Calculated properties

Compound  Space group  Case  Method  Result  experiment
NiO  R-3m  +1% biaxial strain in the (0001) plane  DFT (PBEsol)  volume 8.8 Å³ per atom  unstrained NiO (Fm-3m): volume 9.12 Å³/atom (diffraction)
CuSbCl₂I₂  P3m1  at 1 GPa  PBE+D3(BJ)  lattice constant a 4.099 Å; lattice constant c 11.08 Å; density 5.252 g/cm³; mean distance to the nearest neighbour 2.787 Å; shortest distance from Cu to its first shell of neighbours 2.695 Å; change in volume -3.422 %  -
WTaS3Se  -  sheet  DFT (PBEsol)  mean distance to the nearest neighbour 2.433 Å; height between the outermost atoms 3.266 Å; lattice constant a 3.264 Å; lattice constant b 5.659 Å; mean distance from the Ta site to its 6 nearest neighbours 2.466 Å  -
YScAlN₃  C2/m  -  DFT (PBE)  shortest distance from Y to its first shell of neighbours 2.314 Å; longest distance from Y to its first shell of neighbours 2.517 Å  -